{"formula": "BiI6Li2Rb", "sg": "No. 148", "xc": "r2SCAN+rVV10", "highest ν_NQR(I) [MHz]": 156}
{"formula": "Bi2HoK3Se6", "sg": "No. 12", "xc": "r2SCAN+rVV10", "average Bader volume of K [Å³]": 21.4, "average Bader volume of Ho [Å³]": 16.4, "average Bader volume of Bi [Å³]": 23.7, "average Bader volume of Se [Å³]": 37.4}
{"formula": "Sc5CuAl4", "sg": "P4/mmm", "xc": "DFT-r2SCAN", "unscreened free-electron (Drude) plasma energy [eV]": 3.30, "lowest principal unscreened plasma frequency [eV]": 2.86, "lowest bulk plasmon energy [eV]": 14.19, "localized surface plasmon resonance quality factor −ε1/ε2 at 633 nm": 0.03, "opaque-surface solar absorptance α_sol [%]": 44, "light transmittance τv of a 10 nm layer [%]": 23}
{"formula": "CuO6Rh2", "sg": "No. 31", "xc": "r2SCAN shifted to the HSE06 gap", "n (E ∥ a, λ = 589 nm)": 2.10, "refractive index nb at 589 nm": 3.17, "refractive index along the c axis at 589 nm": 3.06}
{"formula": "FeIrRh4", "sg": "No. 47", "xc": "DFT-r2SCAN", "C11 [GPa]": 474, "C12 [GPa]": 201, "C13 [GPa]": 123, "C22 [GPa]": 400, "C23 [GPa]": 208, "C33 [GPa]": 456}
{"formula": "Au5InPd4", "sg": "No. 2", "xc": "DFT-r2SCAN", "electric field gradient Vzz at In [×10²¹ V/m²]": 5.89, "electric field gradient asymmetry η at the indium nucleus": 0.86, "magnitude of the In quadrupole coupling constant [MHz]": 110, "highest ν_NQR(In) [MHz]": 17.2}
{"formula": "Ag2Au2In", "sg": "No. 15", "xc": "DFT-r2SCAN", "average Bader charge of Ag [e]": 0.08, "average Bader charge of Au [e]": -0.45, "average Bader charge of In [e]": 0.73}
{"formula": "Cs2TlRuOF5", "sg": "I4mm", "xc": "DFT-r2SCAN", "Ru spin moment magnitude (with SOC) [μ_B]": 0.90, "O spin moment magnitude (with SOC) [μ_B]": 0.42}
{"formula": "AgAsGa2O6", "sg": "No. 15", "xc": "DFT-r2SCAN", "atomic volume [Å3/atom]": 13.4}
{"formula": "Ba3AgBi2O9", "sg": "P-3m1", "xc": "DFT-r2SCAN", "density ρ [g/cm³]": 7.73}
{"formula": "C3V4Zn", "sg": "No. 194", "xc": "DFT-r2SCAN", "V 3d partial density of states at the Fermi level per eV per V atom": 0.70, "Zn 3d partial density of states at the Fermi level per eV per Zn atom": 0.025, "C 2p partial density of states at the Fermi level per eV per C atom": 0.045}
{"formula": "Ca3Co2O6", "sg": "No. 15", "xc": "r2SCAN+U", "E(VB) − E(VB−1) in the spin channel of the valence-band maximum [eV]": 0.00}
{"formula": "Ca2MoO6Ti", "sg": "No. 2", "xc": "r2SCAN+U", "bulk-to-shear modulus ratio": 1.92, "compressional wave velocity [km s⁻¹]": 8.27, "shear wave velocity [km s⁻¹]": 4.58, "mean sound velocity vm [km s⁻¹]": 5.11, "Debye temperature [K]": 672, "glass limit of κ_lat [W m-1 K-1]": 1.9}
{"formula": "KMnO4", "sg": "Pnma", "measured": "quadrupole coupling 1.95 MHz (for Mn, for ⁵⁵Mn, at 153 K, by nuclear magnetic resonance, on a powder)", "xc": "DFT-r2SCAN", "magnitude of the Mn quadrupole coupling constant [MHz]": 2.68, "highest ν_NQR(Mn) [MHz]": 0.803}
{"formula": "N2PdPtSr2", "sg": "No. 47", "xc": "DFT-r2SCAN", "remark": "metallic, and in good metals electrons carry most of the heat", "bulk-to-shear modulus ratio": 2.21, "compressional wave velocity [km s⁻¹]": 4.66, "shear wave velocity [km s⁻¹]": 2.47, "mean sound velocity vm [km s⁻¹]": 2.76, "Debye temperature [K]": 309, "glass limit of κ_lat [W m-1 K-1]": 0.76}
{"formula": "C12H8Cl2N4Pd", "sg": "No. 14", "xc": "r2SCAN+rVV10", "average Bader charge of Pd [e]": 0.79, "average Bader charge of C [e]": 0.35, "average Bader charge of N [e]": -1.25, "average Bader charge of H [e]": 0.14, "average Bader charge of Cl [e]": -0.57}
{"formula": "B2Fe4Sc", "sg": "No. 65", "xc": "r2SCAN + spin-orbit coupling", "spin magnetization μ₀M [T]": 1.32}
{"formula": "Mo2Pt5Rh", "sg": "No. 38", "xc": "DFT-r2SCAN", "reflectance trough wavelength [nm]": 580, "R at the reflectance dip [%]": 62}
{"formula": "Zr4Al2CN", "sg": "P-3m1", "xc": "DFT-r2SCAN", "heat of formation [eV per atom]": -0.97}
{"formula": "Sr2InVO6", "sg": "Fm-3m", "xc": "DFT-r2SCAN", "shortest V–O bond length [Å]": 1.87, "shortest In–O bond length [Å]": 2.11, "shortest Sr–O bond length [Å]": 2.82}
{"formula": "Ag3F7Tl", "sg": "No. 8", "xc": "DFT-HSE06", "theoretical Eg (direct) [eV]": 0.45}
{"formula": "Mo5Sb4", "sg": "No. 87", "case": "121Sb Mössbauer resonance", "xc": "DFT-r2SCAN", "Sb Mössbauer shift δ (w.r.t. InSb) [mm/s]": 0.83, "signed quadrupole coupling constant (QCC) of Sb [mm/s]": 8.47, "electric field gradient Vzz at Sb [×10²¹ V/m²]": -19.3, "electric field gradient asymmetry η at the antimony nucleus": 0.35}
{"formula": "La2Sb2Sc", "sg": "No. 127", "xc": "r2SCAN+rVV10", "heat of formation [eV per atom]": -1.15}
{"formula": "Ca2GaGeN", "sg": "No. 11", "xc": "DFT-r2SCAN", "electric field gradient Vzz at Ga [×10²¹ V/m²]": 17.7, "electric field gradient asymmetry η at the gallium nucleus": 0.32, "magnitude of the Ga quadrupole coupling constant [MHz]": 73.1, "highest ν_NQR(Ga) [MHz]": 37.1, "electric field gradient Vzz at Ge [×10²¹ V/m²]": -1.64, "electric field gradient asymmetry η at the germanium nucleus": 0.02}
{"formula": "AsCu2O7V", "sg": "No. 8", "xc": "r2SCAN shifted to the HSE06 gap", "refractive index at 589 nm for light polarized at 19° to a": 1.89, "refractive index at 589 nm at 41° to the c axis": 2.11, "refractive index nb at 589 nm": 2.15}
{"formula": "EuLi4N2", "sg": "No. 141", "xc": "DFT-r2SCAN", "DOS at the Fermi level [per eV per atom]": 0.11}
{"formula": "C10H7NO2", "sg": "No. 2", "xc": "r2SCAN+rVV10", "electric field gradient Vzz at N [×10²¹ V/m²]": -9.64, "electric field gradient asymmetry η at the nitrogen nucleus": 0.44, "magnitude of the N quadrupole coupling constant [MHz]": 4.76, "highest ν_NQR(N) [MHz]": 4.10}
{"formula": "FeIrSb6", "sg": "No. 12", "xc": "r2SCAN+rVV10", "Fe 3d orbital occupancy per atom": 7.0, "occupied Fe 3d band centre relative to EF [eV]": -1.82, "Ir 5d orbital occupancy per atom": 8.2, "occupied Ir 5d band centre relative to EF [eV]": -2.99, "Sb 5s orbital occupancy per atom": 1.7, "occupied Sb 5s band centre relative to EF [eV]": -9.31}
{"formula": "barium bismuth oxyborate (BaBiBO4)", "sg": "No. 11", "xc": "DFT-HSE06", "theoretical energy band gap [eV]": 3.76}
{"formula": "Mn5Ta6V", "sg": "No. 65", "xc": "DFT-r2SCAN", "DOS at the Fermi level [per eV per atom]": 0.39}
{"formula": "Ti2PdCuGa2", "sg": "P-6m2", "xc": "DFT-r2SCAN", "μ_0M_s [T]": 0.22, "spin polarization P at the Fermi energy [%]": -3}
{"formula": "SrTe4Y2", "sg": "No. 63", "xc": "r2SCAN+rVV10", "band-gap shift per unit pressure [meV/GPa]": -78.2, "theoretical band gap volume deformation potential [eV]": 3.53, "theoretical derivative of the smallest direct gap with respect to ln V [eV]": 1.57, "bulk modulus under hydrostatic loading [GPa]": 45.1}